Calculated properties

We ran DFT (r2SCAN) on PdRh2Zn [I-4m2] and found that its volume is 13.9 Å³/atom.
We ran DFT (r2SCAN) on FeN [I4/mmm] and found that its volume is 8.9 Å³/atom. In the lab, FeN (F-43m) shows a volume of 9.99 Å³/atom (diffraction).
We ran DFT (LDA) on hexagonal boron nitride (+1.2% equibiaxial strain in (0001)) and found that its volume is 8.7 Å³/atom. When unstrained BN (P63/mmc) is measured, the volume is 9.04 Å³/atom (diffraction).
When Sr2HgAs2 [Cmc21] is calculated with PET-MAD-S 1.6 (machine-learned potential), the volume is 28.9 Å³/atom.